Computed values

Within DFT-r2SCAN, AgF48Pd8Sr7 (space group P-1) is found to have a heat of formation of -2.41 eV/atom. Ga5HfIr (space group P4/mmm) was studied in DFT-r2SCAN, where its density equals 10.13 g cm⁻³, its energy above the convex hull of competing phases equals 19 meV/atom, its crystal binding energy relative to isolated atoms equals 4.39 eV/atom and its N(EF) equals 0.33 per eV per atom. Within DFT-r2SCAN, Ba18IrMo6O54Y11 (space group P-1) is found to have a density of 6.18 g cm⁻³, an energy above the convex hull of competing phases of 10 meV/atom and a crystal binding energy relative to isolated atoms of 6.18 eV/atom. A (11-20) slab of Ba4NiO6 (space group R-3c) (no spin) was studied in r²SCAN+rVV10, where its surface energy σ equals 0.89 J m⁻². Cd6CuLi3 (space group P21/m) was studied in r²SCAN+rVV10, where its cell volume per atom equals 17.8 Å³ per atom. When O3Te (R-3c) is measured, the band gap is 3.25 eV (VF3-type rhombohedral (phase I, beta-O3Te), powder). Within DFT-HSE06, β-O3Te is found to have a calculated Eg of 2.93 eV. N2O2Ti3 (space group R-3m) was studied in DFT-r2SCAN, where its density equals 4.53 g cm⁻³, its energy above the convex hull of competing phases equals 86 meV/atom, its crystal binding energy relative to isolated atoms equals 6.64 eV/atom and its N(EF) equals 0.32 per eV per atom. ScInSnS3 (space group P21/m) was studied in r²SCAN+rVV10, where its heat of formation equals -1.19 eV/atom. MnCoPtSn (space group F-43m) was studied in DFT-r2SCAN, where its bulk modulus B equals 163 GPa. Within r²SCAN+rVV10, Ag4F5MoNb5O15 (space group P1) is found to have a cell volume per atom of 12.3 Å³ per atom. Within DFT-r2SCAN, Co3Pd4Rh2 (space group Cmcm) is found to have a net spin moment of 1.13 Bohr magnetons per atom. BO4Ta (space group I41/a) was studied in DFT-HSE06, where its calculated Eg (direct) equals 4.91 eV and its calculated Eg^SOC equals 4.72 eV. Within DFT-r2SCAN, NdO4Ta (space group P21/c) is found to have a heat of formation of -3.48 eV/atom. The (101) surface of FeAl3 (space group P42/mnm) (no spin) was studied in DFT-r2SCAN (remark: may be polar), where its surface energy σ equals 2.04 J m⁻². Within r²SCAN+rVV10, a (101) slab of CrCuO4 (space group P21/c) (remark: about 0.4 eV more on a face of like energy) is found to have a semilocal electron affinity χ = E_vac − EC of 6.26 eV and a semilocal ionization energy of 7.08 eV. Cu6Pt (space group R-3m) was studied in DFT-r2SCAN, where its Ead of F using r²SCAN equals -0.50 eV. Within DFT-r2SCAN, CoTe3 (space group Im-3) is found to have a G of 29 GPa and a modulus of elasticity of 74 GPa. Na3O4V (space group Pnma) was studied in derived from HSE06, and from the study of self-trapping (r²SCAN, with the carrier's self-interaction removed), with any spin-orbit correction, where its calculated electron polaron level relative to the valence band maximum, with any spin-orbit correction to Eg equals 3.40 eV. Within r²SCAN+rVV10, AgCrCs2Te4 (space group Fddd) is found to have a G of 6 GPa and a modulus of elasticity of 16 GPa. Within r²SCAN+U, α-Fe5LiO8 is found to have a G of 75 GPa and a modulus of elasticity of 196 GPa. Within r²SCAN+rVV10, AsS2Te (space group P1) is found to have a cell volume per atom of 29.1 Å³ per atom. O6Sn2Ti (space group P42/mnm) was studied in DFT-r2SCAN, where its density equals 6.10 g cm⁻³, its energy above the convex hull of competing phases equals 33 meV/atom and its crystal binding energy relative to isolated atoms equals 5.46 eV/atom. Within DFT-r2SCAN, AgMnO16Sn6 (space group Pmmm) is found to have a cell volume per atom of 11.8 Å³ per atom. Al4C7S5Zr8 (space group P3m1) was studied in DFT-r2SCAN, where its net spin moment equals 0.00 Bohr magnetons per atom. A neutral silver monovacancy (VAg) in Ag7Cr4O16 (space group R-3m) (Ag-rich) was studied in DFT-r2SCAN, where its E_form equals 1.06 eV. B4In2MgO12Ti (space group R-3) was studied in DFT-HSE06, where its calculated Eg equals 3.46 eV. Within DFT-r2SCAN, a (210) slab of Ga2HfO12Sr4W (space group P4/m) is found to have a surface energy σ of 1.35 J m⁻². Within DFT-r2SCAN, LaV3O9 (space group C2221) is found to have a bulk modulus B of 39 GPa. Within r²SCAN+rVV10, Sb4Te3 (space group R-3m) is found to have an E_surf for the lowest-energy termination of the most easily formed face of 0.15 J m⁻² and a work function of the most stable termination of the lowest-energy surface of 4.47 eV. Within DFT-r2SCAN, La2N5Th2Ti (space group Immm) is found to have a cell volume per atom of 16.5 Å³ per atom. A (201) slab of BaCuSi (space group P213) was studied in r²SCAN+rVV10, where its surface energy σ equals 0.85 J m⁻². Within r²SCANh, Ge3MnO24P6Sr2 (space group P-1) is found to have a density of 3.98 g cm⁻³ and an energy above the convex hull of competing phases of 28 meV/atom.